Calculated properties

Crystal & Space group & Case & Functional & Remark & Highest zone-center phonon frequency [cm⁻¹] & expt. \\
\hline
potassium bromide KBr & Pm-3m & on the lattice of TlBr & PBEsol & without LO-TO splitting & 96 & KBr (Fm-3m): highest zone-centre phonon 115 cm⁻¹ (film, far-infrared transmission) \\
zirconium scandium indium carbide ZrScInC & P-6m2 & - & PET-OMat-S (machine-learned potential) & without LO-TO splitting & 494 & - \\
TaNb2C3 & Immm & - & MACE-MPA-0 (machine-learned potential) & without LO-TO splitting & 627 & - \\
InBN2 & P3m1 & - & PET-OMat-S (machine-learned potential) & without LO-TO splitting & 1190 & - \\
intermetallic FePtPd6 & Cmcm & - & PET-OMat-S (machine-learned potential) & without LO-TO splitting & 211 & - \\
tetragonal BaTiO3 & P4mm & +2.4% biaxial strain in the (100) plane, other dimensions held & PBE+U & without LO-TO splitting & 462 & unstrained BaTiO3 (P4mm): highest zone-centre phonon 519 cm⁻¹ (polycrystal, Raman) \\
BiOBr & Pnma & +1.5% biaxial strain in the (001) plane & PBEsol & without LO-TO splitting & 477 & - \\
In6GaAlAs8 & Pm & - & PET-OMAD-S (machine-learned potential) & without LO-TO splitting & 327 & - \\